Calculations on In3Ga5Sb5As3 (Pmm2) (+0.5% biaxial strain in the (100) plane) with DFT (r2SCAN) yield a strain energy of 0.444 meV atom⁻¹ and an average in-plane normal stress (+ tensile, − compressive) of 0.550 GPa. With GW (G0W0@PBE), we obtain for BaAgAuSiTe3Se (P1) a theoretical VBM–CBM gap of 0.96 eV. Calculations on Au4Ag2Cd3 (C2/m) (biaxially strained by -1.6% in the (010) plane) with r2SCAN+D3(BJ) yield a DOS near E_F (about ±0.2 eV) of 0.283 states/eV per atom, a strain energy of 4.634 meV atom⁻¹ and an average in-plane normal stress (+ tensile, − compressive) of -2.527 GPa. With hybrid DFT (HSE06), we obtain for lead(II) zirconate (Amm2) a theoretical VBM–CBM gap of 3.69 eV. With DFT (LDA), we obtain for C17H22B10 (P-1) a theoretical VBM–CBM gap of 1.92 eV. Calculations on Cd2SbCl (R3m) with DFT (r2SCAN) (remark: without LO-TO splitting) yield a highest optical phonon frequency at Γ of 177 cm^-1. With DFT (r2SCAN), we obtain for Rb2ZnPo2 (Ibam) a cell volume per atom of 41.9 Å³/atom. With hybrid DFT (HSE06), we obtain for CsKMgPb (Ama2) a theoretical direct gap E_g,dir of 0.437 eV. With DFT (r2SCAN), we obtain for Sc3CuO (Cmcm) (+1% uniaxial strain parallel to [100]) a maximum first-shell Sc–neighbour separation r_max of 2.272 Å and a ⟨ε_⊥⟩ of -0.280 %. Experiment gives MnBiO3 (monoclinic distorted perovskite, C2/c) a saturation moment per atom of 0.784 μB (magnetization). Calculations on MnBiO3 (Pm-3m) with hybrid DFT (HSE06) yield a magnetic moment of 0.79 μ_B/atom. Calculations on CrPt3S8 (C2/m) with rev-vdW-DF2 yield a cell volume per atom of 17.7 Å³/atom. With MACE-MPA-0 (machine-learned potential), we obtain for Mg2AgAlTe4 (I-42m) a K_0 of 37 GPa. Calculations on Ru5CoNi (R3m) with TM (remark: doubtful: it includes the strain energy of another functional's geometry) yield an enthalpy of formation of 0.16 eV/atom. With DFT-PBEsol, we obtain for ilmenite-type zinc metasilicate (R-3) (biaxially strained by -1% in the (10-10) plane) a CBM effective mass of 0.34 m0. Calculations on AgTeS2 (Pmn21) (+1% biaxial strain in the (010) plane) with DFT (r2SCAN) yield a strain energy of 0.657 meV atom⁻¹ and an average in-plane normal stress (+ tensile, − compressive) of 0.414 GPa. Calculations on Ru3Co2Al5 (R-3m) (under an applied pressure of 6 GPa) with PET-OMat-S (machine-learned potential) yield a cell volume per atom of 12.5 Å³/atom. Calculations on bismuth nickel oxide (R-3c) with DFT (r2SCAN) yield a cell volume per atom of 11.0 Å³/atom. Calculations on C23H25NO4 (P-1) (under an applied pressure of 2 GPa) with HISS yield a theoretical VBM–CBM gap of 2.85 eV. Calculations on C7H7NO2Se4 (P21/c) with rVV10 (remark: doubtful) yield a CBM effective mass of 3.77 m0. Calculations on BiNS2F6 (Cmmm) (applied [100]–[010] shear of +1.5%) with rev-vdW-DF2 yield a CBM effective mass of 1.75 m0. With revTPSS, we obtain for PtN2O2 (R-3m) (+2.4% uniaxial strain parallel to [1-100]) an energy at which optical absorption first reaches 10 per micrometre of 2.336 eV, a reflectivity R(λ = 589 nm) of 24.47 %, an optical constant n at 589 nm of 2.957, an optical extinction coefficient at a wavelength of 589 nm of 0.037, an optical constant n at 193 nm of 1.502 and an optical extinction coefficient at a wavelength of 193 nm of 0.990. With r2SCAN+rVV10, we obtain for barium molybdate(VI) (I41/amd) (remark: doubtful) a harmonic average of the effective mass of holes over crystal directions of 2.616 m0. With PET-OMAD-S (machine-learned potential), we obtain for Al3BN4 (P-6m2) a cell volume per atom of 9.0 Å³/atom. With DFT (r2SCAN), we obtain for UCo2Si2 (Fmmm) (+1% biaxial strain in the (001) plane) a magnetic moment of 0.29 μ_B/atom.